DFT results

| Formula | Symmetry | System | expt. | Theory | Remark | Result |
|---|---|---|---|---|---|---|
| Y3IrRhPtZn3 | P3 | Pd substituting for Rh, 1 in 6 | - | hybrid DFT (HSE06) | - | ΔE_sub -0.2 eV |
| (010) monoclinic Au₂Ag₇Ga₂ surface | C2/m, #12 | 12.0 Å thick | - | hybrid DFT (HSE06) | doubtful: it includes the strain energy of another functional's geometry | surface energy σ 1.0 J/m² |
| CrIrCo2 | Cmcm | Cu substituting for Co, 1 in 16 | - | DFT (r2SCAN) | doubtful | DOS near EF (about ±0.4 eV) 0.722 states/eV per atom; spin polarisation of the electronic states near the Fermi level -56.74 %; total magnetic moment per cell 5.682 Bohr magnetons; largest atomic spin magnetic moment 2.878 Bohr magnetons |
| rhombohedral Mg₂CrMn₃S₈ | R3̄m, #166 | neutral antisite chromium on the magnesium sublattice, vs. pure elements, 28 atoms/cell | - | DFT (r2SCAN) | doubtful: it includes the strain energy of another functional's geometry | E_f 0.8 eV |
| zircon-type scandium orthovanadate | - | - | bulk modulus = 178 GPa (zircon, 300 K, high-pressure powder XRD) | hybrid DFT (HSE06) | - | bulk modulus B 162 GPa |
| tetragonal BaCaSb | P4/nmm, #129 | neutral antisite barium on the calcium sublattice, cell size N_atoms = 24 | - | DFT (r2SCAN) | - | average outward relaxation of the first-neighbor shell around the defect 0.076 Å; maximum host-atom displacement 0.174 Å |
| orthorhombic Ti₃WSi₈ | C222, #21 | substitutional indium on the silicon site (next to 9 Si, 4 Ti and 1 W), site fraction 1/16 | - | DFT (r2SCAN) | - | ΔE_sub 1.6 eV |
| (100) monoclinic Pd₄AuSn surface | C2/m, #12 | 8.4 Å thick | - | DFT (r2SCAN) | - | DOS near EF (about ±0.2 eV) 0.388 states/eV per atom |
| AgAl6 | R-3m | - | - | r²SCAN+SOC | - | DOS near EF (about ±0.4 eV) 0.311 states/eV per atom |
| (100) tetragonal TaCoNi₂ surface | I4̄m2, #119 | 7.2 Å thick | - | MS-PBEl | - | DOS near EF (about ±0.2 eV) 1.052 states/eV per atom |
| trigonal potassium hexafluorotechnetate(IV) | P3̄, #147 | substitutional sodium on the potassium site, site fraction 1/6 | - | DFT (PBEsol) | - | ΔE_sub 0.7 eV |
| (001) tetragonal Ta₂Al surface | I4₁/amd, #141 | 19.4 Å thick | bulk Ta2Al (P42/mnm): band gap = 0 eV (metallic, no gap) | r²SCAN+SOC | - | calculated band gap 0.0 eV |